r2SCAN gives Zr3Ti2Ga3 (space group P63/mcm) (remark: the magnetic order is undecided) a magnetization M of 0.22 μ_B/atom. phonons at Γ and the response to a field (r²SCAN+rVV10) gives YBi3S6 (space group P21/m) a static relative permittivity supplied to AMSET of 33.9 and an effective polar optical phonon energy of 27 meV. r2SCAN gives LiY2Sn6 (space group Cmmm) a theoretical bandgap of 0.00 eV. PBEsol predicts that YCrB4 (space group Pbam) has a D_calc of 5.35 g/cc and an energy above the lowest-energy combination of other phases of -86 meV atom⁻¹. In the lab, it shows a density of 5.14 g/cm³ (YCrB4 type). r2SCAN gives KCu8As4 (space group I4/m) a B_0 of 74 GPa. r²SCAN+rVV10 gives the (10-10) surface of Y10In3Bi3 (space group P-62m) a surface energy σ of 1.16 J m⁻². r²SCAN+rVV10 gives Lu2MgSe4 (space group Fd-3m) a D_calc of 6.18 g/cc, an energy above the lowest-energy combination of other phases of -2 meV atom⁻¹ and an atomisation energy per atom of 5.03 eV/atom. r2SCAN predicts that AlHf3N2 (space group P63/mmc) has a formation energy of -1.41 eV/atom. r2SCAN predicts that W3CoB3 (space group Cmcm) has a B_0 of 361 GPa. r²SCAN+U gives Ca2CoTeO6 (space group P21/c) a maximum local magnetic moment of 2.62 μ_B, a μ_0M of 0.00 T and an energetic preference for ferromagnetism over the lowest-lying alternative ordering of -7 meV per magnetic atom. Measurements on it find an ordered moment of 2.37 μB (for Co, 2.2 K, neutron powder diffraction). r2SCAN gives the (11-26) Ca2Cu3SbO6 surface (space group R-3c) a surface energy σ of 1.07 J m⁻². r2SCAN predicts that Y3As2Te (space group I4/mmm) has a mean atomic volume of 26.2 A^3/atom.